Calculated properties

Compound  Space group  System  Functional  Remark  Result  experimental value
Cu6Sn5  #15  η′-phase structure, axes b < c < a, β = 98°  r²SCAN  -  lattice parameter along the a axis 11.000 Å; b 7.286 Å; cell parameter along the c axis 9.801 Å; lattice angle β 98.49 °  a = 11.022, b = 7.282, c = 9.827 Å (on the paper's own axes)
the aqueous cleavage of the Si-N bond of Si(NH2)3-NH2 (a cluster model of silicon nitride) by OH⁻  -  2 further explicit waters, etchant at 1 mol/L, associative path  DLPNO-CCSD(T)/CBS//B3LYP-D4 plus ωB97M-V/SMD solvation  this method missed its lab check; the change with temperature is unreliable; ωB97M-V's Si-N barriers are far below those from measured etch rates  log₁₀(k_TST/s⁻¹) per bond (80 °C, [etchant] = 1 M) 0.5  -
gas-phase abstraction Ru(MeCp)2 + NH2 → Ru(cyclo[C(CH2)CHCHCHCH])(MeCp) + NH3  -  -  ωB97X-D3(BJ)  -  net atomic charge of Ru in the first product by Hirshfeld partitioning 0.30 e; new N–H bond length in the second product 1.01 Å; N–H Mayer bond order in the second product (new bond) 1.00; partial atomic charge of nitrogen in the second product (Hirshfeld method) -0.33 e  -
the reaction Rh(cod)(Cp)* → Rh(cod)* + (Cp)* on Rh(111) precovered with 7.6 CO per nm²  -  1.57 nm² cell, cod: 1,5-cyclooctadiene  harmonic transition-state theory on r²SCAN+rVV10//rev-vdW-DF2  the same calculation in rev-vdW-DF2 missed its lab check on clean surfaces' barriers; the path may rise further; only an estimate, as no saddle converged; the slab's lower magnetic state isn't used; may be too fast, as any rise to the separated fragments isn't counted  log10 k_fwd (s⁻¹) at 200 °C 8.7; log10 k_fwd (s⁻¹) at 300 °C 9.3; log10 k_fwd (s⁻¹) at 400 °C 9.8  -
a single W adatom on Mo(110) with Zn in a quarter of its top layer  -  -  r²SCAN+rVV10  the added element's arrangement is assumed  shortest adatom–Mo bond length at the saddle point of the hop with the lowest activation energy 2.25 Å; Δz from the clean surface's topmost atom, at the saddle point of the hop with the lowest activation energy 1.62 Å; net atomic charge from Bader analysis at the saddle of the easiest hop -0.12 e; magnitude of the adatom's Hirshfeld spin moment at the transition state of the lowest-barrier hop 0.68 μB  -
β-silicon nitride  -  Bi substituting for Si, q = -1, Bi relaxed off-site to a vacancy–interstitial-like geometry, no electron–phonon scattering, defect density 1e20 cm⁻³, isotropic average  r²SCAN + T-matrix and Boltzmann transport  this method missed its lab check on dopants that give free carriers; the defect's scattering is probably a little low; this method makes the pure crystal's conductivity far too high; a defect's relative effect may be much too large  lattice thermal conductivity reduction at 300 K 75 %  -
single added water, H₂O or 2OH, in amorphous Ga–Zn–O (Ga:Zn = 1:1 at.)  -  -  HISS  a learned potential made the glass; not checked against measurements, and a related check on crystals missed  standard deviation over sites neighbouring voids of the molecule → 2 OH dissociation energy 0.38 eV  -
an O vacancy near the interface of amorphous La2O3 on amorphous SiO2  -  5.8 Å into the amorphous SiO2 from interface 2, at a site bonded to 2 Si  HSE  one site in one model  total spin magnetization in charge state +1 1 μB; closest Si–Si distance across the vacancy at charge +1 5.53 Å; maximum on-site spin moment from Hirshfeld partitioning, on Si, charge state +1 0.61 μB  -